Computed values

Be2Nd2SiO7 (space group P-421m), (100) surface, 3.7 Å film by HISS (remark: doubtful: the result may have an error that comes from the set-up or the analysis) → max. atomic spin moment ms 2.841 Bohr magnetons
manganese ditelluride (space group P-3m1) by HSE06 → max. atomic spin moment ms 4.021 Bohr magnetons [measured: MnTe2 (Pa-3): ordered moment = 4.28 μB (for Mn, 4 K, neutron diffraction)]